Formula & Symmetry & System & lab value & Method & Remark & Result \\
\hline
orthorhombic Hf$_{3}$NbO$_{8}$ & Cmmm & under uniaxial strain of +3% in the [010] direction & - & PET-MAD-S 1.6 (machine-learned potential) & - & energy difference ΔE with respect to the unstrained lattice 16.52 meV atom⁻¹; tension-positive uniaxial stress 16.24 GPa \\
rhombohedral HfIn$_{3}$Sc$_{3}$Se$_{8}$ & R-3m & - & - & optB88-vdW & doubtful: it includes the strain energy of another functional's geometry & formation energy per atom -1.3 eV/atom \\
tetragonal Cl$_{5}$Cs$_{3}$Mn & I4/mcm & - & - & r2SCAN+rVV10 & - & cell volume per atom 34 Å^3/atom \\
tetragonal CrHfN & P4/nmm & under uniaxial strain of +1% in the [001] direction & - & r2SCAN & - & cell volume per atom 12 Å^3/atom \\
monoclinic Ag$_{3}$P$_{11}$ & Cm & (100) biaxial strain, ε = +1% & - & r2SCAN & - & strain component in the direction normal to (100) -0.492 % \\
monoclinic AlAu$_{2}$LaO$_{4}$ & C2/m & - & - & evGW0@PBEsol & - & calculated electronic band gap 2.3 eV \\
tetragonal Ag$_{4}$CuZn$_{4}$ & I4/mmm & constrained to the AuAg$_{4}$Zn$_{4}$ lattice & - & MACE-MPA-0 (machine-learned potential) & doubtful: it relaxed to a cell whose proportions differ from the given one's by over 8% & C11 74.64 GPa; C12 60.05 GPa; C13 69.16 GPa; C33 68.59 GPa; C44 45.18 GPa \\
trigonal ordered SnS$_{0.25}$Se$_{1.5}$Te$_{0.25}$ & P3m1 & under uniaxial strain of +3% in the [11-20] direction & - & HISS & - & density of states within about 0.4 eV of the Fermi energy 0.079 states/eV per atom \\
antiperovskite OSnSr$_{3}$ & Pm-3m & [110], [001] shear strain component = +3% & - & SOGGA11-X & - & calculated electronic band gap 1.4 eV \\
monoclinic AgCd$_{3}$Sc$_{8}$ & C2/m & - & - & r2SCAN & - & distance from scandium to the closest atom in its first coordination shell 3.035 Å; maximum distance from Sc to its first-shell neighbors 3.331 Å \\
tetragonal AlMo$_{4}$Ru$_{5}$ & P4/mmm & - & - & LDA & - & density of states within about 0.2 eV of the Fermi energy 0.972 states/eV per atom \\
monoclinic CdNa$_{6}$Sn$_{2}$ & C2/m & (100) biaxial strain, ε = -3% & - & r2SCAN & - & density of states within about 0.2 eV of the Fermi energy 0.113 states/eV per atom; energy difference ΔE with respect to the unstrained lattice 7.543 meV atom⁻¹; mean in-plane stress σ$_{∥}$ (positive = tensile) -1.295 GPa \\
CsCl-type CoGa & - & at p = 10 GPa & CoGa (Pm-3m) at ambient pressure: a = 2.883 Å (diffraction) & r2SCAN & - & lattice parameter along the a axis 2.802 Å; ρ$_{calc}$ 9.710 g/cc; mean nearest-neighbour distance 2.427 Å; distance from gallium to the closest atom in its first coordination shell 2.427 Å; maximum distance from Ga to its first-shell neighbors 2.427 Å; volume change -4.367 % \\
orthorhombic PtRu$_{3}$ & Imm2 & - & - & HSE06 & - & calculated electronic band gap 0.0 eV \\
HfV2Se6 & C2/m & - & - & LDA & - & net magnetization 0.2 μB per atom \\
tetragonal O$_{6}$ScTaZr & P4$_{2}$nm & - & - & MACE-MPA-0 (machine-learned potential) & - & bulk modulus B$_{0}$ 192 GPa \\